compound  symmetry  system  functional  result  experiment
Ti3HfSi8  C222  -1.2% biaxial strain in the (001) plane  DFT-PBE  volume 14.4 A^3/atom  -
Li8ZrO6  R-3  -  DFT-PBEsol  frequency of the lowest Γ-point optical mode (negative values denote imaginary frequencies) 194.2 cm-1  -
Sb2S3  -  sheet  PBE+D3(BJ)  frequency of the lowest Γ-point optical mode (negative values denote imaginary frequencies) 57.93 cm-1  -
CdHgSe2  P3m1  -1.5% uniaxial strain along [1-100]  Stillinger-Weber (force field)  volume 27.7 A^3/atom  -
Co7Ir3  P3m1  at 2.5 GPa  rev-vdW-DF2  magnetization M 1.14 μ_B/atom  -
Mo3WTaP5  P3m1  -1.6% biaxial strain in the (10-10) plane  PET-MAD-S 1.6 (machine-learned potential)  strain energy Es 10.07 meV atom⁻¹; mean biaxial stress (tension positive) -7.056 GPa  -
ZnHg5S5Se  P2  -  DFT-PBEsol  avg. NN distance at the Hg site (4 neighbors) 2.569 Å  -
zinc-blende CdSe  F-43m  at 2 GPa  DFT-PBE  volume 28.4 A^3/atom  CdSe (P63mc) at ambient pressure: volume 28.05 Å³/atom (diffraction)